First-principles data

MgSnO2 (P4mm), at 4 GPa / r2SCAN+D3(BJ) / average volume per atom: 15.2 Å³/atom
L12 SnPt3 (Pm-3m) / r²SCAN / average volume per atom: 16.3 Å³/atom; vs measured: volume 16.00 Å³/atom (diffraction)
ordered Cd0.6Zn0.4S (R3m) / GGA-PBE / average volume per atom: 23.7 Å³/atom
AlInCaO4 (R3m) / GGA-PBEsol / average volume per atom: 12.6 Å³/atom
B20 nickel monosilicide / PET-MAD-S 1.6 (machine-learned potential) / average volume per atom: 11.2 Å³/atom; vs measured: NiSi (Pnma): volume 12.10 Å³/atom (diffraction)
InGa2Al2As5 (Cm), +2% uniaxial strain along [010] / GGA-PBE / average volume per atom: 25.0 Å³/atom
ordered Mg0.25Cd0.75O (P3m1), -1% uniaxial strain along [0001] / AM05 / average volume per atom: 15.3 Å³/atom
V2NbTiN4 (P3m1), -3% biaxial strain in the (0001) plane / PET-OMat-S (machine-learned potential) / average volume per atom: 10.7 Å³/atom
ordered In0.5Al0.5P0.5As0.5 (Pmm2), +1.5% biaxial strain in the (001) plane / PW91 / average volume per atom: 25.1 Å³/atom
ordered Sb2S1.5Te1.5 (C2/m), at 1 GPa / PET-OMat-S+D3(BJ) (machine-learned potential) / average volume per atom: 27.5 Å³/atom
stannite-type FeCu2GeS4 / GGA-PBE (remark: not the ground state) / average volume per atom: 18.8 Å³/atom; vs measured: volume 18.63 Å³/atom (diffraction)
Sn3ZnO4 (P4mm) / rev-vdW-DF2 / average volume per atom: 17.7 Å³/atom